Computed values

Within r²SCAN+D3(BJ)-ATM, ZnCu₂CdSc₄ [No. 166] is found to have a cell volume per atom of 18.3 A^3/atom.
Within SevenNet-l3i5 (machine-learned potential), delafossite AgAlO2 [R-3m] (-1.5% uniaxial strain along [11-20]) is found to have a cell volume per atom of 11.3 A^3/atom. Experiment gives unstrained AgAlO2 (P63/mmc) a volume of 11.09 Å³/atom (diffraction).